Computed values

We ran HSE06 on MgHfPtZn in P42/mmc (+1.2% biaxial strain in the (001) plane) and found that its DOS near E_F (about ±0.2 eV) is 0.303 states/eV per atom, its strain-induced change in total energy is 3.125 meV per atom and its average in-plane stress (tensile positive) is 2.604 GPa.
When Ba1 Cu1 Lu1 Ni1 O5 in P4mm, no. 99 is calculated with rSCAN, the DOS near E_F (about ±0.2 eV) is 0.411 states/eV per atom.
We ran BEEF-vdW on Ge2 Np1 Rh2 in I4/mmm, no. 139 (under uniaxial strain of +4.5% in the [001] direction) (remark: doubtful: the cells may be in different spin or electronic states, so their differences needn't come from the stated change) and found that its DOS near E_F (about ±0.2 eV) is 1.036 states/eV per atom, its degree of spin polarisation around E_F is 56.20 %, its maximum spin magnetic moment on a single atom is 4.053 μ_B, its strain-induced change in total energy is -2.846 meV per atom and its uniaxial stress σ (positive in tension) is 5.031 GPa.
When Pd3 Si4 Y2 Zn1 in P-4m2, no. 115 is calculated with PBEsol, the DOS near E_F (about ±0.2 eV) is 0.299 states/eV per atom.
We ran HSE06 on Cu1 Fe1 Se3 in R-3, no. 148 and found that its DOS near E_F (about ±0.2 eV) is 0.444 states/eV per atom and its maximum spin magnetic moment on a single atom is 3.145 μ_B.
When Hf1 Se6 Ti1 V1 in P3m1, no. 156 is calculated with r2SCAN+D3(BJ), the DOS near E_F (about ±0.2 eV) is 0.300 states/eV per atom, the degree of spin polarisation around E_F is 59.60 % and the maximum spin magnetic moment on a single atom is 1.446 μ_B.
When Ge2 Ni1 Pd1 in P4mm, no. 99 is calculated with r2SCAN, the DOS near E_F (about ±0.2 eV) is 0.281 states/eV per atom and the ⟨v_F⟩ is 6.687 10⁵ m/s.
We ran WC on Mo2 N5 W3 in Cm, no. 8 and found that its DOS near E_F (about ±0.2 eV) is 0.528 states/eV per atom.
We ran MS-B86bl on Cd1 Mo1 Ta2 in P4/mmm, no. 123 (remark: doubtful) and found that its DOS near E_F (about ±0.2 eV) is 0.344 states/eV per atom and its ⟨v_F⟩ is 3.223 10⁵ m/s.
We ran PBEsol on Co3 Mn1 Y2 in R-3m, no. 166 and found that its DOS near E_F (about ±0.2 eV) is 1.006 states/eV per atom, its degree of spin polarisation around E_F is -9.19 %, its maximum spin magnetic moment on a single atom is 2.336 μ_B, its magnetocrystalline anisotropy per atom (positive favours an easy axis over an easy plane) is -0.042 meV per atom, its uniaxial magnetocrystalline anisotropy constant K_u (positive for easy axis) is -0.452 MJ/m³ and its orbital magnetic moment of the most magnetic element is 0.003 μ_B.
When Heusler TaCo2Al ((110) in-plane biaxial strain of -1%) is calculated with r2SCAN, the DOS near E_F (about ±0.2 eV) is 0.200 states/eV per atom, the ⟨v_F⟩ is 4.876 10⁵ m/s, the degree of spin polarisation around E_F is 100 % and the maximum spin magnetic moment on a single atom is 1.145 μ_B. Experiment gives unstrained TaCo2Al (Fm-3m) an ordered moment of 0.75 μB (for Co).
We ran r2SCAN+rVV10 on Mo5 Si2 V1 in P-4m2, no. 115 and found that its DOS near E_F (about ±0.2 eV) is 0.471 states/eV per atom.
When Ba1 Br6 Ni1 in R-3m, no. 166 is calculated with r2SCAN, the DOS near E_F (about ±0.2 eV) is 0.311 states/eV per atom.
When Al1 Ni1 W1 in Cmmm, no. 65 is calculated with rSCAN, the DOS near E_F (about ±0.2 eV) is 0.592 states/eV per atom.
When Au1 Ge1 Hf1 Si1 in P4/nmm, no. 129 is calculated with OFR2, the DOS near E_F (about ±0.2 eV) is 0.411 states/eV per atom.
When L12 trinickel aluminide (+2% equibiaxial strain in (001), other strain components zero) is calculated with PBEsol, the DOS near E_F (about ±0.2 eV) is 0.914 states/eV per atom, the ⟨v_F⟩ is 2.334 10⁵ m/s, the degree of spin polarisation around E_F is -42.14 %, the maximum spin magnetic moment on a single atom is 0.269 μ_B, the strain-induced change in total energy is 11.38 meV per atom and the average in-plane stress (tensile positive) is 7.930 GPa. Experimentally, unstrained Ni3Al (cubic Cu3Au type (L1_2), Pm-3m) has an ordered moment of 0.075 μB (for Ni, magnetisation).
When S6 Sn1 Ta1 Zr1 in Cm, no. 8 (+1% equibiaxial strain in (001), other strain components zero) is calculated with LDA, the DOS near E_F (about ±0.2 eV) is 0.286 states/eV per atom.
When Au1 Ga1 in Pnma, no. 62 is calculated with HSE06 (remark: doubtful: it relaxed to a cell whose proportions differ from the given one's by over 8%), the DOS near E_F (about ±0.2 eV) is 0.253 states/eV per atom.
We ran HSE06 on In3 Rh4 Sc1 in R-3m, no. 166 (applied [1-100]–[0001] shear of +2.25%) (remark: doubtful: the average over energy may be far from the value at the Fermi level itself, and can even change the other way) and found that its DOS near E_F (about ±0.2 eV) is 0.301 states/eV per atom.
When Co1 Cu2 Si1 Te4 in I-42m, no. 121 is calculated with PBEsol (remark: not the ground state), the DOS near E_F (about ±0.2 eV) is 0.662 states/eV per atom, the degree of spin polarisation around E_F is -32.92 % and the maximum spin magnetic moment on a single atom is 1.449 μ_B.
When Ag5 Al4 in Immm, no. 71 ((010) in-plane biaxial strain of +2.4%) is calculated with rMS-RPBEl, the DOS near E_F (about ±0.2 eV) is 0.347 states/eV per atom.
When Co1 Cu1 Nb1 in P63/mmc, no. 194 is calculated with HSE06, the DOS near E_F (about ±0.2 eV) is 0.581 states/eV per atom.
When Co4 Pt1 Ti1 in F-43m, no. 216 ((111) in-plane biaxial strain of -1.5%) is calculated with PBEsol, the DOS near E_F (about ±0.2 eV) is 1.498 states/eV per atom, the degree of spin polarisation around E_F is -68.22 %, the maximum spin magnetic moment on a single atom is 1.414 μ_B, the magnetocrystalline anisotropy per atom (positive favours an easy axis over an easy plane) is 0.089 meV per atom, the uniaxial magnetocrystalline anisotropy constant K_u (positive for easy axis) is 1.217 MJ/m³ and the orbital magnetic moment of the most magnetic element is 0.049 μ_B.
We ran r2SCAN on NiCu2Al3 in P4/mmm (on the lattice of AuCu2Al3) and found that its DOS near E_F (about ±0.2 eV) is 0.283 states/eV per atom.
We ran PBEsol on Al2 Fe6 N1 in P4/mmm, no. 123 (remark: doubtful) and found that its DOS near E_F (about ±0.2 eV) is 0.784 states/eV per atom.
When Cr2 Pd1 Te6 in P-31m, no. 162 is calculated with r2SCAN, the DOS near E_F (about ±0.2 eV) is 0.363 states/eV per atom, the degree of spin polarisation around E_F is 25.12 % and the maximum spin magnetic moment on a single atom is 2.757 μ_B.
When Zr3TiC2Sn2 in P3m1 is calculated with optB86b-vdW, the DOS near E_F (about ±0.2 eV) is 0.441 states/eV per atom.
When Al1 Co5 Ga4 in P4/mmm, no. 123 (under uniaxial strain of +1.5% in the [110] direction) is calculated with PBEsol (remark: doubtful: the average over energy may be far from the value at the Fermi level itself, and can even change the other way), the DOS near E_F (about ±0.2 eV) is 0.615 states/eV per atom.
When C4 Ge1 Sn1 in Cm, no. 8 is calculated with PBEsol, the DOS near E_F (about ±0.2 eV) is 0.176 states/eV per atom.
We ran r2SCAN on Au3 W1 in Pmmn, no. 59 and found that its DOS near E_F (about ±0.2 eV) is 1.036 states/eV per atom.
We ran SG4 on Nb2Ru5Ir in Pmmm and found that its DOS near E_F (about ±0.2 eV) is 1.060 states/eV per atom.
When Cu3 In2 Pd2 in C2/m, no. 12 is calculated with r2SCAN, the DOS near E_F (about ±0.2 eV) is 0.286 states/eV per atom, the Voigt–Reuss–Hill shear modulus is 29.06 GPa, the E_Hill is 81.27 GPa, the Poisson's ratio (Hill) is 0.398, the longitudinal wave speed c_L in a polycrystal is 4.159 km s⁻¹ and the transverse acoustic velocity v_T in polycrystalline form is 1.710 km s⁻¹.